First-principles data

crystal, symmetry, case, functional, remark, result, expt.
Ag7LiO4, C2/m, +3% biaxial strain in the (100) plane, DFT (PBEsol), -, strain energy per atom 3.352 meV atom⁻¹; mean in-plane stress (negative in compression) 1.349 GPa, -
K3Na3Cu6As4, Cm, -, mBJ, -, calculated direct band gap 1.293 eV, -
N2VZr, P4/mmm, +0.75% uniaxial strain along [110], DFT (PBE), -, D(E) averaged from about 0.2 eV below to about 0.2 eV above EF 0.724 states/eV per atom; mean carrier speed at the Fermi energy 3.946 10⁵ m/s; spin polarization near EF 42.15 %; largest atomic spin magnetic moment 1.025 μB, -
CNTi3, R-3, -, WC, doubtful: it includes the strain energy of another functional's geometry, formation energy -1.17 eV/atom, -
CdMgTe2, P3m1, -, DFT (PBEsol), -, formation energy -0.60 eV/atom, -
Co2Ir, P3m1, -1% uniaxial strain along [1-100], DFT (PBE), -, atomic volume 12.3 Å3/atom, -
SnSi4C3Ge2, R3m, at 8 GPa, DFT (LDA), -, atomic volume 14.0 Å3/atom, -
MnGeO3, R3c, at 5 GPa, PBEsol+U, not the ground state, atomic volume 9.9 Å3/atom, MnGeO3 (Pbca) at ambient pressure: volume = 12.07 Å³/atom (diffraction)
NbTaTe8, P422, -, DFT (PBEsol), -, GH 21.10 GPa; aggregate Young's modulus Y (VRH) 53.61 GPa; C11 86.22 GPa; C12 20.07 GPa; C13 12.84 GPa; C33 86.33 GPa, -
Nb2C, P-3m1, +1.6% biaxial strain in the (0001) plane, MACE-MPA-0 (machine-learned potential), without LO-TO splitting, highest optical phonon frequency at Γ 528 1/cm, -
SeTeZr, P-6m2, -, rev-vdW-DF2, -, atomic volume 27.7 Å3/atom, -
ScZn3B, Pm-3m, -, DFT (PBEsol), -, B0 104 GPa, -
magnesium tin nitride, P-4m2, -, HSEsol, -, calculated direct band gap 1.800 eV, "MgSnN2 (alloy, Fm-3m): band gap = 2.3 eV"
Cr5Te8, P-3m1, -, hybrid DFT (HSE06), -, calculated electronic band gap 0.00 eV, -
PtPdSe2S2, P21, -, rev-vdW-DF2, -, lattice constant a 5.628 Å; unit cell dimension b 7.792 Å; unit-cell edge length c 5.741 Å; crystal density 6.907 g cm⁻³; mean nearest-neighbour (NN) spacing 2.309 Å; angle β between the conventional lattice vectors a and c 90.09 °, -
MoSSe3Ta, P3m1, -, DFT (LDA), doubtful: it includes the strain energy of another functional's geometry, formation energy -0.84 eV/atom, -
NbMoCN, P3m1, +1% uniaxial strain along [1-100], DFT (PBEsol), -, atomic volume 10.5 Å3/atom, -
Cu2NbTi, Pmm2, -, DFT (PBE), -, longest Nb–X distance (X = first-shell neighbor) 2.827 Å, -
GeSi5, P3m1, at 3 GPa, DFT (r2SCAN), -, atomic volume 20.0 Å3/atom, -
Al4AsSb3, P-43m, -, PBE+SOC, -, calculated direct band gap 0.769 eV, -
MoS4W, Pmn2_1, -, PET-OMat-S (machine-learned potential), doubtful: it includes the strain energy of another functional's geometry, formation energy -0.64 eV/atom, -
K2NiF4-type MnO4Sr2, -, -, DFT (PBE), -, largest atomic spin magnetic moment 2.454 μB, "ordered moment = 2.42 μB (K2NiF4 type, for Mn, along c, neutron diffraction)"
AsGa4P2Sb, R3m, on the lattice of In4P2AsSb, DFT (PBEsol), -, mean nearest-neighbour (NN) spacing 2.572 Å; average of the 4 shortest interatomic distances from the Ga site 2.640 Å, -
InN4V3, Pm-3m, -, MACE-MPA-0 (machine-learned potential), not the ground state, atomic volume 10.2 Å3/atom, -
Li2I3, R-3c, at 4 GPa, DFT (LDA), -, atomic volume 24.2 Å3/atom, -
tetragonal PbTiO3, P4mm, -, DFT (PBEsol), -, lowest optical phonon frequency at Γ (imaginary shown as negative) 89.34 1/cm; mean electronic dielectric constant ε∞ 7.188, electronic permittivity = 7 (300 K)
CuMnVO4, Cmcm, -, PBE+U, -, lattice constant a 5.931 Å; unit cell dimension b 8.883 Å; unit-cell edge length c 6.441 Å, "a = 5.787, b = 8.807, c = 6.41 Å (293 K, diffraction, on the paper's own axes)"
In5AlAs6, Cm, +3% uniaxial strain along [100], DFT (PBE), -, atomic volume 28.9 Å3/atom, -
MgI2, R-3m, +1.5% biaxial strain in the (0001) plane, r2SCAN+rVV10, -, atomic volume 35.2 Å3/atom, "unstrained MgI2 (P-3m1): volume = 34.18 Å³/atom (150 K, diffraction)"
C7Ta4Ti2W, Cm, -2.4% biaxial strain in the (001) plane, PET-OMAD-S (machine-learned potential), -, atomic volume 10.3 Å3/atom, -
Hf2O9Sr3Zr, P4/mmm, -, DFT (r2SCAN), -, formation energy -3.68 eV/atom, -
LaLiO6Ti2, I-42m, at 1.5 GPa, DFT (r2SCAN), -, calculated electronic band gap 2.52 eV, -